DFT results

## AgZn2InO4 (I-42m, #121), uniaxial strain ε = -2% along [110]
r²SCAN+D4+SOC results
calculated band gap E_g: 0.00 eV

## LaMo2Ge2C (P4/mmm, #123)
hybrid DFT (HSE06) results
lowest zone-center optical phonon frequency (negative if imaginary): 124.2 cm^-1

## ZnGa4As4S (R3m)
DFT (LDA) results
average electron effective mass: 0.04 m₀

## ScZrAl (P4/nmm, #129)
DFT (PBEsol) results
ρ(300 K): 41.7 uOhm cm

## InGa2Te2Se (Cm, #8)
rVV10 results
V/N: 31.6 Å^3/atom

## MgZnCuInS4 (I-4, #82), under +6.75% shear between [001] and [110]
DFT (LDA) results
total energy per atom referenced to zero strain: 11.33 meV per atom
shearing stress: 2.634 GPa

## BaCu2GeSe4 (I222, #23), +1.5% biaxial strain parallel to (001)
r²SCAN+rVV10 results
V/N: 25.8 Å^3/atom

## Ga2AlP3 (P3m1, #156), -1% biaxial strain parallel to (0001)
CHGNet 0.3.0 (machine-learned potential) results
total energy per atom referenced to zero strain: 1.285 meV per atom
direction-averaged in-plane stress σ_ip (positive for tension): -0.963 GPa

## YZrB4 (P6/mmm)
HSE12 results
V/N: 11.0 Å^3/atom

## Zr2InN (P63/mmc, #194), -1% biaxial strain parallel to (11-20)
DFT (PBEsol) results
V/N: 16.8 Å^3/atom

## pyrochlore Lu2V2O7, under an applied pressure of 12 GPa
DFT (r2SCAN) results
mean density of states in a window of roughly ±0.4 eV centred on E_F: 0.220 states/eV per atom
degree of spin polarisation around E_F: 99.96 %
maximum spin magnetic moment on a single atom: 0.870 Bohr magnetons
experiment: Lu2V2O7 (Fd-3m) at ambient pressure: ordered moment 0.97 μB (powder, for V, 5 K, SQUID saturation moment per V)

## YAlN2 (P2/m, #10), fixed ScAlN2 cell
DFT (r2SCAN) results
calculated smallest direct gap: 0.600 eV

## rhombohedral KNbO3
DFT (LDA) results
⟨ε_∞⟩: 5.333
directionally averaged long-wavelength refractive index: 2.309
optical anisotropy Δn (n_e − n_o): -0.106
experiment: KNbO3 (Amm2): electronic permittivity 4.69, refractive index 2.3, size of the birefringence 0.1478 (single crystal)

## Ca2Ge2Te3Se (Pm)
DFT (r2SCAN) results
average electron effective mass: 0.24 m₀

## ordered Ta0.5Nb0.5N (Pmma, #51)
MS-B86bl results
V/N: 10.6 Å^3/atom

## ordered Ga0.5Al0.5P (P3m1, #156)
DFT (PBEsol) results
V/N: 20.3 Å^3/atom

## AgNi5 (Pmmm, #47)
DFT (r2SCAN) results
formation enthalpy: 0.16 eV/atom

## ordered ZrPtSTe2.5Se0.5 (Cm, #8)
MS-PBEl results
calculated band gap E_g: 0.00 eV

## ordered In0.25Ga0.5Al0.25Sb (I-4, #82)
PET-OMat-S (machine-learned potential) results
lowest zone-center optical phonon frequency (negative if imaginary): 49.89 cm^-1
mean phonon thermal conductivity κ_ph at a temperature of 300 K: 12.49 W m⁻¹ K⁻¹
lattice thermal conductivity perpendicular to the c axis at room temperature: 13.08 W m⁻¹ K⁻¹
c-axis lattice thermal conductivity at room temperature: 11.30 W m⁻¹ K⁻¹
isotopically pure lattice thermal conductivity κ_pure at room temperature, averaged over x, y and z: 12.58 W m⁻¹ K⁻¹

## In2TiF6 (C2/m)
DFT (PBEsol) results
remark: doubtful
V/N: 17.4 Å^3/atom

## La4SnPb3O4 (I4mm, #107)
hybrid DFT (HSE06) results
lowest zone-center optical phonon frequency (negative if imaginary): 31.98 cm^-1

## SrBeSbH (P3m1, #156), uniaxial strain ε = +3% along [0001]
DFT (PBEsol) results
calculated smallest direct gap: 2.079 eV

## Ir2CoAl3 (P-3m1)
PBEsol+DMFT results
max. long-lived d moment (PM state): 0.313 Bohr magnetons
maximum instantaneous local moment of a d shell: 1.379 Bohr magnetons
quasiparticle mass renormalisation: 1.366

## Mo2Co (I4/mcm, #140)
DFT (PBEsol) results
elastic stiffness coefficient c33: 470.9 GPa
elastic stiffness coefficient c44: 134.5 GPa
Drude ħω_p (rms average over x, y and z): 4.184 eV
intraband plasma frequency ω_p (E ∥ ab): 3.948 eV
intraband plasma energy for polarisation parallel to the c axis: 4.619 eV
direction-averaged ρλ: 8.425 10⁻¹⁶ Ω m²

## ordered BaZr0.5Hf0.5O3 (Fm-3m, #225)
DFT (PBEsol) results
V/N: 14.5 Å^3/atom

## FeNi3Al4 (P4/mmm, #123), +2.4% biaxial strain parallel to (100)
DFT (PBEsol) results
V/N: 11.9 Å^3/atom

## Ba2N2Te (C2/m, #12)
hybrid DFT (HSE06) results
Debye temperature from elastic constants: 206.2 K

## ordered Zn0.2Cd0.8Se0.2Te0.8 (Imm2, #44)
hybrid DFT (HSE06) results
calculated smallest direct gap: 1.454 eV

## ordered Sc2Se1.5S0.5Te (C2, #5)
HSE03+SOC results
calculated band gap E_g: 1.17 eV

## rutile MgF2 (P42/mnm, #136), under +3% shear between [001] and [110]
GLLB-SC results
calculated band gap E_g: 12.67 eV
experiment: unstrained MgF2 (P42/mnm): band gap 12.0 eV

## Nb3WC2N2 (Pmm2, #25)
hybrid DFT (HSE06) results
remark: doubtful: it includes the strain energy of another functional's geometry
formation enthalpy: -0.62 eV/atom

## ordered Ga0.75Al0.25N (R3m, #160)
DFT (PBEsol) results
remark: without LO-TO splitting
highest-frequency Γ mode without LO–TO splitting: 763 cm^-1